Q: What does r2SCAN give for LiO5TeV (space group P2_12_12_1)?
A: The EFG tensor eigenvalue Vzz for Li is -0.098 ×10²¹ V/m², the asymmetry parameter of the electric field gradient at Li is 0.94, the absolute value of the nuclear quadrupole coupling constant of lithium is 0.095 MHz, the highest ν_NQR(Li) is 0.054 MHz, the EFG tensor eigenvalue Vzz for V is -5.83 ×10²¹ V/m² and the asymmetry parameter of the electric field gradient at V is 0.23.

Task: estimate the GW (G0W0@r2SCAN) result for OSiSr3 (space group Imma).
Answer: calculated energy gap 0.78 eV
As measured, OSiSr3 (Pnma) has a band gap of 0.84 eV (powder, diffuse reflectance).